DFT results

Formula; Space group; Case; Method; Remark; Result; experiment
NiPdGe; P-62m; -; DFT (r2SCAN); the crystal is unstable; −ΔE for reaction with S(s) 0.61 eV per atom; -
MgZn3Te4; P-4m2; -; r²SCAN+rVV10; -; V/N 29.4 Å³/atom; -
platinum boride Pt4B; No. 51; -; DFT (r2SCAN); -; V/N 14.5 Å³/atom; -
CeRh3 intermetallic; No. 221; -; DFT (PBE); -; "ρ_calc 11.14 g cm⁻³; decomposition energy (negative if stable) -66 meV/atom; cohesive energy E_c 6.00 eV per atom; DOS at the Fermi level 0.84 per eV per atom"; -
iron cobalt hydride FeCo3H; No. 221; -; DFT (PBE); -; formation energy per atom 0.02 eV per atom; -
DyPd2Ga; Fm-3m; -; DFT (PBE); -; "ρ_calc 10.16 g cm⁻³; decomposition energy (negative if stable) 89 meV/atom; DOS at the Fermi level 0.52 per eV per atom"; -
iron oxide FeO; No. 3; -; r²SCAN+U; -; V/N 10.3 Å³/atom; FeO (R-3m): volume = 10.04 Å³/atom (12 K, diffraction)
C15 NbBe2; -; -; DFT (r2SCAN); -; formation energy per atom -0.21 eV per atom; formation enthalpy = -14.6 kcal/mol (298 K)
tantalum aluminum boride Ta5Al3B; No. 193; -; DFT (r2SCAN); -; V/N 15.6 Å³/atom; -
barium strontium iron oxide Ba2Sr2Fe4O11; No. 65; -; r²SCAN+U; -; "maximum magnetic moment on an individual atom 3.87 Bohr magnetons; saturation magnetisation μ_0M_s 0.00 T; FM stabilisation energy against the most favourable competing order -115 meV per magnetic atom"; -
lithium chromium oxide LiCr3O8; No. 58; -; r²SCAN+U+rVV10; -; V/N 11.3 Å³/atom; -
magnesium chromium sulfide MgCr3S4; No. 15; -; DFT (r2SCAN); -; "maximum magnetic moment on an individual atom 3.36 Bohr magnetons; saturation magnetisation μ_0M_s 0.00 T; FM stabilisation energy against the most favourable competing order -66.2 meV per magnetic atom"; -
UPdGa5; P4/mmm; -; DFT (r2SCAN); -; bulk modulus B 99 GPa; -
H4P3O2Cl7; No. 1; -; r²SCAN+D4; -; "ρ_calc 1.73 g cm⁻³; decomposition energy (negative if stable) 91 meV/atom"; -
Ge3As2Te3; No. 8; -; r²SCAN+rVV10; -; "ρ_calc 6.09 g cm⁻³; cohesive energy E_c 3.20 eV per atom; DOS at the Fermi level 0.025 per eV per atom"; -
potassium thallium aluminum oxide KTlAl2O4; No. 4; -; DFT (r2SCAN); -; computed lowest direct bandgap 3.71 eV; -
NaRhGeO4; Pmmn; -; DFT (r2SCAN); -; "ρ_calc 5.11 g cm⁻³; cohesive energy E_c 4.68 eV per atom"; -
GdPd2Pt2 intermetallic; No. 65; -; DFT (r2SCAN); -; magnetic moment 1.40 Bohr magnetons per atom; -
CsLiBeTe2; Cmme; -; DD-r²SCANH with spin-orbit coupling; -; offset of the lowest direct gap above the band gap computed with DD-r²SCANH 0.12 eV; -
alpha-Hf; -; -; DFT (PBE); -; "shear modulus of elasticity 55.9 GPa; Young's modulus 143 GPa"; shear modulus = 56 GPa (293 K), Young's modulus = 138 GPa (hcp)
calcium iron oxide Ca4FeO5; No. 12; -; r²SCAN+U; -; formation energy per atom -2.89 eV per atom; -
Ba3Mn3O7; C2/c; -; DFT (r2SCAN); -; computed lowest direct bandgap 0.74 eV; -
lithium zirconium iodide Li2ZrI6; No. 148; -; HSE06+D3; -; computed band gap 2.45 eV; -
lanthanum scandium oxide LaScO3; No. 161; -; DFT (r2SCAN); -; "ρ_calc 5.77 g cm⁻³; decomposition energy (negative if stable) 21 meV/atom; cohesive energy E_c 7.11 eV per atom"; LaScO3 (perovskite, Pnma): density = 5.786 g/cm³ (from unit-cell volume)
thallium chromium fluoride TlCrF3; No. 140; -; DFT (r2SCAN); -; computed band gap 1.13 eV; -
SrBiSbO6; No. 149; pH: 7; a Pourbaix diagram (r²SCAN, with tabulated energies of ions and oxides); -; "energy above the Pourbaix hull at pH = 7 and E = 1.23 V 0.13 eV per atom; fraction of non-O, non-H atoms dissolved or released as gas at pH 7 and 1.23 V 33 %; Pilling–Bedworth ratio for the O-containing solids formed at pH 7 and 1.23 V 0.6"; -
thorium iridium silicide Th2Ir3Si5; No. 72; -; DFT (r2SCAN); -; magnetic moment 0.00 Bohr magnetons per atom; -
strontium chromium ruthenium oxide Sr2CrRuO6; No. 123; -; DFT (r2SCAN); -; formation energy per atom -2.40 eV per atom; -
Er3Cu4Sn4 intermetallic; No. 71; -; DFT (PBE); 4f moments left out; magnetic moment 0.00 Bohr magnetons per atom; -
Ti4GeC3 MAX phase; -; -; DFT (r2SCAN); -; magnetic moment 0.00 Bohr magnetons per atom; -
In2ZrF6; P-3m1; -; DFT (r2SCAN); -; "ρ_calc 3.78 g cm⁻³; decomposition energy (negative if stable) 31 meV/atom; cohesive energy E_c 4.80 eV per atom"; -
cesium praseodymium sulfide Cs3PrS3; No. 12; -; DFT (r2SCAN); 4f moments left out; magnetic moment 0.00 Bohr magnetons per atom; -